First-principles data

Ni2InGa2 (space group P-3m1), (10-10) surface, 11.0 Å film / HSE (remark: doubtful: it includes the strain energy of another functional's geometry) / surface energy 1.6 J/m2
As$_8$Sc$_3$Y$_5$ (space group R$\bar{3}$m, rhombohedral), V$_{\mathrm{Y}}$ (q = 0) (site 2 of 3), 32-atom supercell, elemental reference states / GGA-PBEsol / formation energy 6.3 eV
S$_8$V$_5$ (space group C2/m, monoclinic), Rh$_{\mathrm{S}}$ (site 1 of 3), 1 out of 16 / r²SCAN (remark: doubtful) / lattice constant a 11.22 Å / lattice constant b 6.925 Å / lattice constant c 7.976 Å / mean distance from the doped site to its 4 nearest neighbours 2.585 Å / change in volume per atom 1.756 %
HfCoAl (space group P31m), neutral Hf-on-Al antisite, 27-atom cell, from the pure elements / vdW-DF-cx (remark: doubtful: it includes the strain energy of another functional's geometry) / formation energy 1.0 eV
(110) Ag$_4$AuBa$_5$ surface (space group P4/mmm, tetragonal), 5.6 Å thin film / r²SCAN / work function 2.1 eV
(010) BiClMnS$_2$ surface (space group Pnma, orthorhombic), 7.7 Å thin film / HSE (remark: not the ground state) / surface energy 0.3 J/m2
Ba4SO3 (space group P-43m) / HSE / energy of mixing from BaO and BaS in the F-43m structure 53.56 meV/atom
(11$\bar{2}$0) F$_6$KU surface (space group R$\bar{3}$, rhombohedral), 7.7 Å thin film / HISS / ionization energy 10.4 eV
AgHS (space group Ama2), (110) surface, 10.8 Å film / HSE / surface energy 0.1 J/m2
(100) Co$_2$La$_2$Mg surface (space group C2/m, monoclinic), 8.7 Å thin film / rMS-RPBEl (remark: doubtful: it includes the strain energy of another functional's geometry) / surface energy 0.9 J/m2
(110) Br$_3$CsIn surface (space group Fm$\bar{3}$m, cubic), 12.1 Å thin film / r²SCAN / surface energy 0.1 J/m2
(010) C$_3$Mo$_2$Ta$_2$ surface (space group C2/m, monoclinic), 6.2 Å thin film / r²SCAN / density of states within about 0.2 eV of the Fermi level 0.602 states/eV per atom
AlCNb$_2$ MAX phase (space group P6$_3$/mmc, hexagonal), Li$_{\mathrm{Al}}$, 1 out of 8 / HSE (remark: doubtful) / substitution energy 1.7 eV
(001) CaCo$_4$Sn$_6$ surface (space group I$\bar{4}$2m, tetragonal), 13.9 Å thin film / HSE / density of states within about 0.2 eV of the Fermi level 0.408 states/eV per atom
(001) rutile HfO$_2$ surface (space group P4$_2$/mnm, tetragonal), 6.4 Å thin film / HSE06@PBE / ionization energy 7.6 eV
(10$\bar{1}$0) NiP$_2$W surface (space group P6$_3$/mmc, hexagonal), 14.4 Å thin film / GGA-PBEsol / surface energy 2.0 J/m2
Mn2Ru2Rh2SiGe (space group P-4m2) / v2-sregTM / theoretical band gap 0.0 eV
Al$_2$Mg$_2$Se$_3$Te$_2$ (space group P$\bar{3}$m1, trigonal), freestanding sheet, number of layers: 1 / r²SCAN+D4 / hole mass (harmonic mean over directions) 0.562 m_e
Ag2S (space group Cmcm), Pb substituting for Ag (6-fold site), 1 in 16 / GGA-PBEsol / substitution energy 0.2 eV
AgPt$_3$Zn$_2$ (space group P4/mmm, tetragonal), V$_{\mathrm{Zn}}$ (q = 0), 24 atoms per supercell / GGA-PBEsol / density of states within about 0.4 eV of the Fermi level 0.402 states/eV per atom
La2ScZn3Ga4 (space group C222), Sn substituting for Zn (4-fold site), 1 in 9 / GGA-PBEsol / substitution energy -0.6 eV
BaPb$_4$S$_3$Te$_2$ (space group Imm2, orthorhombic) / GGA-PBEsol / hole mass (harmonic mean over directions) 0.152 m_e
ordered In$_{0.25}$Al$_{0.75}$P$_{0.75}$Sb$_{0.25}$ (space group R3m, rhombohedral) / HSE / formation energy -0.5 eV/atom
K2RuBr6 (space group C2/m), neutral H interstitial, 36-atom cell / GGA-PBEsol / density of states within about 0.4 eV of the Fermi level 0.461 states/eV per atom / spin polarisation near the Fermi level -71.00 % / net spin moment of the cell 7 μB / largest spin moment on one atom 1.248 μB
LaTl5Te4 (space group C2/m), (100) surface, 9.9 Å film / r²SCAN / surface energy 0.1 J/m2
In$_2$Te$_3$ (space group R$\bar{3}$c, rhombohedral) / GGA-PBEsol / volume 32 Å³/atom; vs experiment: In2Te3 (F-43m): volume = 35.18 Å³/atom (diffraction)
BW$_3$ (space group Cmcm, orthorhombic), V$_{\mathrm{W}}$ (q = 0) (11-fold site), boron-rich, 24 atoms/cell / GGA-PBEsol / formation energy 3.0 eV
(110) PtTi surface (space group P4/mmm, tetragonal), 5.9 Å thin film / PET-MAD-S 1.6 (machine-learned potential) / surface energy 2.2 J/m2
(110) GeInLa$_2$ surface (space group Amm2, orthorhombic), 9.4 Å thin film / HSE / work function 3.3 eV
AgCu$_8$Se$_6$ (space group R$\bar{3}$, rhombohedral), Cu$_{\mathrm{i}}$ (q = 0), 30 atoms per supercell / rMS-RPBEl / density of states within about 0.4 eV of the Fermi level 0.478 states/eV per atom
Cl$_4$FePd (space group I$\bar{4}$, tetragonal), V$_{\mathrm{Pd}}$ (q = 0), 24 atoms per supercell / r²SCAN / mean outward shift of the defect site's first shell of neighbours 0.175 Å / largest shift of a host atom 0.211 Å
ordered Sc$_{0.375}$In$_{0.375}$Ga$_{0.25}$N (space group C2/m, monoclinic), V$_{\mathrm{In}}$ (q = 0) (site 1 of 2), 48-atom supercell, elemental reference states / MACE-MPA-0 (machine-learned potential) / formation energy 0.8 eV